α-magnesium antimonide (-1.5% uniaxial strain along [11-20]) was studied in DFT (r2SCAN), where its minimum optical phonon frequency ω_min at the Γ point (imaginary modes negative) equals 77.04 cm⁻¹.
Within DFT-PBEsol, TaAs₂ (tantalum diarsenide) (C2/m) is found to have a G_VRH of 104.0 GPa, a modulus of elasticity (Hill average) of 252.5 GPa, a VRH Poisson's ratio of 0.214, a polycrystalline longitudinal elastic wave velocity vl of 5.254 km/s, a speed of sound (shear waves, polycrystal) of 3.170 km/s and a Debye temperature from elastic constants of 400.5 K.
Within PBE+D3, B₂PSb (R3m) (+3% uniaxial strain along [0001], other dimensions held) is found to have an energy relative to the unstrained structure of 12.15 meV/atom and a longitudinal stress in uniaxial tension (+) or compression (−) of 8.597 GPa.
Within DFT (LDA), fcc lithium metal is found to have a density of states within about 0.2 eV of the Fermi energy of 0.488 states/eV per atom, an avg. Fermi velocity vF of 7.859 10⁵ m/s, a G_VRH of 7.13 GPa, a modulus of elasticity (Hill average) of 18.67 GPa, an elastic constant C11 of 18.96 GPa and an elastic constant C12 of 14.85 GPa. In the lab, Li (Im-3m) shows a shear modulus of 4.22 GPa. In the lab, Li (bcc, Im-3m) shows a Young's modulus of 11.47 GPa (83 K).
AlB2-type vanadium diboride (+2.25% shear strain between [0001] and [11-20]) was studied in DFT-PBEsol, where its density of states within about 0.2 eV of the Fermi energy equals 0.391 states/eV per atom, its avg. Fermi velocity vF equals 5.030 10⁵ m/s, its directionally averaged bare plasma frequency equals 6.151 eV, its direction-averaged ρλ equals 7.161 10⁻¹⁶ Ω m², its energy relative to the unstrained structure equals 2.912 meV/atom and its shear stress equals 5.436 GPa.
Within DFT-PBEsol, YZn (R-3m) is found to have a density of states within about 0.4 eV of the Fermi energy of 0.916 states/eV per atom, a G_VRH of 33.64 GPa, a modulus of elasticity (Hill average) of 86.33 GPa, a highest Gamma-point phonon wavenumber of the calculated cell of 155.2 cm⁻¹, a VRH Poisson's ratio of 0.283 and a polycrystalline longitudinal elastic wave velocity vl of 4.351 km/s.
Within DFT-PBEsol, zinc-blende InP (F-43m) (at 4 GPa) is found to have an average volume per atom of 24.1 A^3/atom. Measurements on InP (F-43m) at ambient pressure find a volume of 25.27 Å³/atom (diffraction).
Within DFT-PBE, AlB2-type molybdenum diboride (at 15 GPa) (remark: without LO-TO splitting) is found to have a highest Γ-point phonon frequency of 879 cm⁻¹.
Within hybrid DFT (HSE06), chalcopyrite Ga₂PAs is found to have a calculated Eg^dir of 2.132 eV. Experiment gives GaP0.5As0.5 (alloy, F-43m) a smallest direct gap of 2.04 eV (polycrystal, 1e+17 carriers per cm³, 300 K, electroreflectance).
zinc-blende gallium phosphide (at 0.5 GPa) was studied in PW91, where its orientationally averaged effective hole mass (harmonic average) equals 0.207 mₑ. In the lab, GaP (F-43m) at ambient pressure shows a hole mass of 0.5 m_e (298 K).
greenockite (cadmium sulphide) was studied in DFT-PBEsol (remark: without LO-TO splitting), where its highest Γ-point phonon frequency equals 296 cm⁻¹. Measurements on CdS (F-43m) find a highest zone-centre phonon of 246 cm⁻¹ (film, 4.1 nm, 100 K, in situ resonant Raman).
Sc₂GaN₃ (I4/mmm) was studied in DFT-PBEsol, where its incompressibility equals 211 GPa.
Within DFT-PBEsol, Ti₂MoCN₂ (P3m1) is found to have a ΔEf of -1.20 eV per atom.
In2AlN3 (I-4m2) was studied in DFT-PBEsol (remark: without LO-TO splitting), where its highest Γ-point phonon frequency equals 647 cm⁻¹.
rock-salt calcium sulfide (Fm3̄m) (at 1 GPa) was studied in DFT-PBEsol, where its a-axis lattice constant equals 5.609 Å, its density equals 2.715 g/cm^3, its average nearest-neighbor distance ⟨dNN⟩ equals 2.805 Å, its d_min(Ca–first shell) equals 2.805 Å, its maximum first-shell bond length around calcium equals 2.805 Å and its change in cell volume equals -1.566 %. In the lab, CaS (cubic, Fm-3m) at ambient pressure shows a = 5.683 Å and a density of 2.59 g/cm³ (298 K).
Nb2AlC MAX phase (P63/mmc) was studied in DFT (r2SCAN), where its room-temperature resistivity equals 16.1 micro-ohm cm. Measurements on it find a resistivity of 29 μΩ cm (300 K).